DFT results

r²SCAN gives AgZrO5P (C2/c) a volume of 13 Å³/atom.
r²SCAN predicts that MgZrSn intermetallic (P4/nmm) has a volume of 22 Å³/atom.
r2SCAN+rVV10 gives CsThSe2Cl (P21/m) a volume of 37 Å³/atom.
r2SCAN+rVV10 predicts that BaSHI (P6_3mc) has a volume of 33 Å³/atom.
r²SCAN gives the calcium indium oxide Ca3InO (Pm-3m) a volume of 23 Å³/atom.
r2SCAN+rVV10 gives Y4IrTeSe2 (P2/m) a volume of 26 Å³/atom.
r²SCAN gives ScNb2Co9 intermetallic (R-3m) a volume of 13 Å³/atom.
r²SCAN predicts that the chromium cobalt carbide Cr2CoC (Pnma) has a volume of 10 Å³/atom.
r2SCAN+rVV10 predicts that RbScI4 (C2/c) has a volume of 51 Å³/atom.
r²SCAN predicts that Y6RhSe3S2 (C2/m) has a volume of 23 Å³/atom.
r²SCAN gives PON (Cc) a volume of 12 Å³/atom.
r²SCAN gives the lanthanum gallium nitride La4Ga2N (C2/m) a volume of 27 Å³/atom.
r2SCAN+rVV10 predicts that HfCuCsTeSe2 (P2_1/m) has a volume of 28 Å³/atom.
r²SCAN predicts that the lanthanum copper silicide LaCuSi2 (Cmcm) has a volume of 19 Å³/atom.
r2SCAN+rVV10 predicts that C12H14BrNO2 (P2_1) has a volume of 9 Å³/atom.
r2SCAN+U predicts that MnAsO4 (Pnma) has a volume of 13 Å³/atom. In the lab, MnAsO4 (P21/c) shows a volume of 11.89 Å³/atom (293 K, diffraction).